Simulation summary

formula  symmetry  system  functional  remark  result  observed
ZnIn4P4Se  R3m  -  HSE06  -  calculated bandgap energy 1.32 eV  -
NaCl-type cesium fluoride  -  biaxially strained by +1.5% in the (001) plane  HSE06@PBE  -  calculated minimum direct band gap 7.663 eV  -
WTi2O6  C2  -  PBEsol  -  magnetic moment 0.14 μB per atom  -
InGa₆P₄Sb₃  Cm, No. 8  -  DD-r²SCANH  -  calculated bandgap energy 0.72 eV  -
VMoSi₃Ge  Cm, No. 8  -  HSE12  -  volume 13.2 A^3/atom  -
BiGaSeO₆  P312, No. 149  -  r²SCAN+D3(BJ)  -  volume 11.9 A^3/atom  -
ordered RbMg₀.₅Cd₀.₅F₃  Fm-3m, No. 225  biaxially strained by +0.75% in the (001) plane  PBEsol  -  minimum optical phonon frequency ω_min at the Γ point (imaginary modes negative) 67.61 cm^-1; average high-frequency dielectric constant 2.343; n∞ (orientational average) 1.530; signed birefringence (nε − nω) -0.001  -
LuTaO₄ (lutetium tantalate)  Cmc2₁, No. 36  -  HSE06  -  volume 13.1 A^3/atom  LuTaO4 (P2/c): volume = 11.92 Å³/atom (diffraction)
Sr₃Al₂As₃P  C2, No. 5  -  r2SCAN  -  total (electronic + ionic) dielectric constant 15.1  -
HgPbS  P3m1  -  LDA  -  volume 24.1 A^3/atom  -
MoPdNi₂Ge₂  P4mm, No. 99  -1.5% [001] uniaxial strain, lateral dimensions fixed  HSE06  -  average DOS within approximately ±0.2 eV of the Fermi level 0.480 states/eV per atom; strain energy 2.995 meV/atom; tension-positive uniaxial stress -4.922 GPa  -
LiTiRuAs  F-43m, No. 216  -  PET-OMat-S+D3(BJ) (machine-learned potential)  -  formation energy per atom -0.67 eV per atom  -
Ti2Ru3P2  R3m  -  HSE06  -  volume 13.9 A^3/atom  -
NiNb  P2₁/m, No. 11  -  HSE06  -  transverse elastic wave velocity in the polycrystal 2.724 km/s; ΘD (elastic) 378.4 K  -
ordered In₀.₂₅Al₀.₇₅P₀.₇₅Sb₀.₂₅  Pmm2, No. 25  biaxially strained by +1.5% in the (001) plane  LDA  without LO-TO splitting  highest-frequency Γ mode without LO–TO splitting 412 cm^-1  -
Ag2AlBSe4  I-4  -  LDA  -  me* 0.12 m_e  -